| Compound | Symmetry | System | Theory | Remark | Result | experiment |
|---|---|---|---|---|---|---|
| MgZnO2 | R3m | - | PBEsol | - | cell parameter a 3.232 angstrom; cell length c 15.69 angstrom | - |
| TiNbCN | R3m | - | PBEsol | - | cell parameter a 3.060 angstrom; cell length c 15.11 angstrom | - |
| gamma-iron orthosilicate | - | - | LDA | - | cell parameter a 8.080 angstrom | a = 8.234 Å (powder) |
| GaAlPSb | R3m | - | PBEsol | - | cell parameter a 4.099 angstrom; cell length c 20.19 angstrom | - |
| orthorhombic nickel monosilicide | Pnma | substitutional tin on the silicon site (SnSi), 1 in 16 | PBE | doubtful: the k-mesh, or the interpolation on it, may be too coarse | cell parameter a 5.212 angstrom; lattice parameter b 3.404 angstrom; cell length c 5.651 angstrom | - |
| In3GaSb4 | Cm | S substituting for Sb (site 2 of 4), 6.25% S | PBE | - | cell parameter a 15.22 angstrom; lattice parameter b 4.611 angstrom; cell length c 7.988 angstrom; mean distance between the dopant and its 4 nearest neighbours 2.687 angstrom; relative variation of the volume per atom -1.013 % | - |
| Mo4SSe7 | P3m1 | substitutional tungsten on the molybdenum site (WMo) (site 2 of 4), 1 in 12 | r2SCAN+D3(BJ) | - | cell parameter a 3.285 angstrom; cell length c 25.84 angstrom; mean distance between the dopant and its 6 nearest neighbours 2.523 angstrom; relative variation of the volume per atom 0.026 % | - |
| Sc4InN5 | Immm | substitutional hafnium on the scandium site (HfSc) (site 2 of 2), 12.5% Hf | r2SCAN | - | cell parameter a 3.215 angstrom; lattice parameter b 4.535 angstrom; cell length c 16.07 angstrom; mean distance between the dopant and its 6 nearest neighbours 2.220 angstrom; relative variation of the volume per atom -0.021 % | - |
| NbMoSe4 | P-3m1 | - | PBE+D3(BJ) | - | cell parameter a 3.349 angstrom; cell length c 25.28 angstrom | - |
| CsRbSnI6 | F-43m | substitutional antimony on the tin site (SbSn), 1 in 4 | PBEsol | - | cell parameter a 11.51 angstrom; mean distance between the dopant and its 6 nearest neighbours 2.909 angstrom; relative variation of the volume per atom 0.239 % | - |
| WMo3N4 | P-3m1 | substitutional titanium on the tungsten site (TiW), 1 in 4 | r2SCAN | - | cell parameter a 2.848 angstrom; cell length c 11.42 angstrom; mean distance between the dopant and its 6 nearest neighbours 2.198 angstrom; relative variation of the volume per atom -0.356 % | - |
| SrCa2Cu3O6 | P2/m | - | PBE | - | cell parameter a 5.518 angstrom; lattice parameter b 3.297 angstrom; cell length c 8.719 angstrom | - |
| lanthanum oxide (La2O3) | C2/m | under -2.4% of biaxial strain in the (10-10) plane | LDA | - | cell parameter a 6.915 angstrom; lattice parameter b 3.792 angstrom; cell length c 5.805 angstrom | - |
| Mg3ZnTe4 | P-43m | substitutional silver on the magnesium site (AgMg), 1 in 12 | PBE | - | cell parameter a 6.420 angstrom; mean distance between the dopant and its 4 nearest neighbours 2.796 angstrom; relative variation of the volume per atom -0.393 % | - |
| TlSe-type thallium indium ditelluride | - | - | PBE | - | cell parameter a 8.702 angstrom; cell length c 7.306 angstrom | a = 8.478, c = 7.186 Å (diffraction) |
| ZrP2 | Pnma | - | PBEsol | - | cell parameter a 6.425 angstrom; lattice parameter b 3.478 angstrom; cell length c 8.728 angstrom | a = 6.493, b = 3.512, c = 8.743 Å (distorted PbCl2 type, orthorhombic, Pnma setting, powder XRD, on the paper's own axes) |